Computed values

When orthorhombic U (Cmcm, #63) is calculated with HSE, the theoretical band gap is 0.00 eV. Measurements on it find a band gap of 0 eV (a metal, no gap).

When orthorhombic PtSeO4 (Cmcm, #63) (at p = 2.5 GPa) is calculated with r²SCAN, the mean electron effective mass is 0.50 electron masses.

When trigonal ordered HgS0.75Se0.25 (P3m1, #156) is calculated with Stillinger-Weber (force field), the shear modulus (Hill average) is 22.69 GPa, the Young's modulus (Hill average) is 60.85 GPa, the elastic constant C11 is 96.06 GPa, the elastic constant C12 is 50.37 GPa, the elastic constant C13 is 45.43 GPa and the elastic constant C33 is 100.2 GPa.

We ran MACE-MPA-0 (machine-learned potential) on hexagonal Zr3Ni3Ge2Si (P-62m, #189) and found that its lowest optical phonon at the zone centre (negative if imaginary) is 111.2 cm⁻¹.

When Ti2Nb2WRu3 (P4mm) (P4mm order with 17% unlike pairs) is calculated with MS-PBEl, the density of states within about 0.4 eV of the Fermi level is 0.586 states/eV per atom.

We ran RPA@r2SCAN on rhombohedral In3Se (R-3m, #166) and found that its energy relative to the Imm2 structure is -32.80 meV/atom.

We ran WC on Pt (Fm-3m) and found that its density of states within about 0.2 eV of the Fermi level is 1.841 states/eV per atom and its mean Fermi velocity is 4.171 10⁵ m/s.

When Au2AlGaO4 (R-3m) is calculated with HSE12s, the elastic Debye temperature is 400.0 K.

We ran PET-OMat-S (machine-learned potential) on monoclinic Rb2Na2AuBr2Cl (P2/m, #10) (remark: without LO-TO splitting) and found that its highest zone-center phonon frequency is 152 cm⁻¹.

We ran LDA on trigonal RbAgSiCl6 (P312, #149) and found that its theoretical smallest direct gap is 2.488 eV.

When orthorhombic NiTeMoO6 (P21212, #18) is calculated with r2SCANh (remark: not the ground state), the largest spin moment on one atom is 1.735 μB.

We ran r²SCAN on Nb2GaC MAX phase (P63/mmc) (-1% uniaxial strain along [0001]) and found that its lattice constant a is 3.149 Å, its lattice constant c is 13.42 Å, its density is 7.714 g/cm³, its mean distance to the nearest neighbour is 2.341 Å, its shortest distance from Ga to its first shell of neighbours is 2.809 Å and its longest distance from Ga to its first shell of neighbours is 3.149 Å. In experiments on unstrained Nb2GaC (P63/mmc), a = 3.13, c = 13.56 Å (powder) and the density is 7.73 g/cm³ (theoretical density from lattice parameters).

When cubic PdCu4Ag (F-43m, #216) is calculated with PBEsol+SOC, the theoretical band gap is 0.00 eV.

When monoclinic Ba3SrAu2O (C2/m, #12) (uniaxial strain ∥ [010]: +1%, transverse dimensions constant) is calculated with MACE-MPA-0 (machine-learned potential), the energy relative to the unstrained cell is 0.513 meV/atom and the uniaxial stress, positive in tension is 0.484 GPa.

When monoclinic ordered Hf0.5Zr0.5S1.5Se0.5 (Pm, #6) is calculated with LDA, the theoretical band gap is 0.65 eV.

When monoclinic Y2Cr2C3 (C2/m, #12) (ε_biax = -2% in the (001) plane) is calculated with r²SCAN, the longest distance from C to its first shell of neighbours is 2.003 Å and the strain normal to the (001) plane is 1.712 %.

We ran MS0 on Sr3FeRuO8 (R3m) and found that its theoretical band gap is 0.00 eV.

When trigonal In2AlN2As (P3m1, #156) (ε_biax = +1% in the (0001) plane) is calculated with r²SCAN, the strain normal to the (0001) plane is -0.657 %.

When IrO2 (P42/mnm) (+6.75% shear strain between [110] and [001]) is calculated with v2-sregTM, the density of states within about 0.2 eV of the Fermi level is 0.496 states/eV per atom.

We ran PET-OMat-S (machine-learned potential) on trigonal LiYbMn2P2 (P-3m1, #164) (remark: not the ground state) and found that its bulk modulus is 98 GPa.

When tetragonal Zr5FeZn4 (P4/mmm, #123) is calculated with r²SCAN, the formation energy is -0.27 eV per atom.

We ran LDA on monoclinic Mg2Ge3ZnS6 (P2/m, #10) (at p = 6 GPa) and found that its density of states within about 0.4 eV of the Fermi level is 0.065 states/eV per atom.

We ran EAM (force field) on tetragonal Ti5Ni4Pt (P4/mmm, #123) (remark: doubtful: it relaxed to a cell whose proportions differ from the given one's by over 8%) and found that its lowest optical phonon at the zone centre (negative if imaginary) is 63.30 cm⁻¹.

We ran r²SCAN on a sheet of ScGeBiTe4 (biaxially strained in plane by +1.5%) (remark: doubtful) and found that its electron affinity is 5.09 eV.